(0 1 0)-oriented BaNCSCl surface (space group P21/m, no. 11), film 4.6 angstroms in thickness by PBE => calculated band gap 4.15 eV
1T-TiSe2, 2D slab, 1 monolayer by optB86b-vdW => calculated band gap 0.00 eV; vs experiment: TiSe2 (normal phase, 3 trilayers, P-3m1): band gap 0.04 eV (few layers, film, 3 layers, 300 K, ARPES lineshape fitting)